Simulation summary

RPBE run on Cd2BaS3 (No. 65), external pressure of 4 GPa finished: mean atomic volume = 27.0 Å3/atom
Stillinger-Weber (force field) run on Zn2Hg2S3Se (No. 6) finished: mean atomic volume = 23.1 Å3/atom
DFT-PBEsol run on LuYMgGe2 (No. 65) finished: mean atomic volume = 21.1 Å3/atom
PET-OMat-S (machine-learned potential) run on Al6Se7 (No. 11) finished: mean atomic volume = 21.7 Å3/atom
DFT-PBEsol run on RhCuAl4 (Cmmm) finished: mean atomic volume = 16.4 Å3/atom
DFT (LDA) run on Sn2NiCoCu4 (No. 38), ε_[001] = +2.4%, uniaxial finished: mean atomic volume = 13.0 Å3/atom
MACE-MPA-0 (machine-learned potential) run on Sr2RhO2S2 (Imm2), +2% biaxial strain in the (001) plane (remark: doubtful: it relaxed to a cell whose proportions differ from the given one's by over 8%) finished: mean atomic volume = 19.8 Å3/atom
DFT-r2SCAN run on PdNi (No. 221), external pressure of 1.5 GPa finished: mean atomic volume = 12.9 Å3/atom
DFT (LDA) run on HfZr3O8 (No. 123), external pressure of 1.5 GPa finished: mean atomic volume = 10.5 Å3/atom
DFT-PBEsol run on Fe4Ba2P3Br3 (No. 38), ε_[100] = +3%, uniaxial finished: mean atomic volume = 22.2 Å3/atom
DFT-r2SCAN run on Ti3SrBa2O9 (No. 25) finished: mean atomic volume = 12.6 Å3/atom
DFT-PBE run on C15 Ni2La (No. 227), biaxially strained by -0.5% in the (110) plane finished: mean atomic volume = 16.6 Å3/atom; vs experimental value: unstrained Ni2La (Fd-3m): volume 16.29 Å³/atom (diffraction)